## Heusler Ni2MnSb [Fm-3m]
DFT (r2SCAN) results
volume: 13.7 A^3/atom
experiment: volume 13.50 Å³/atom (diffraction)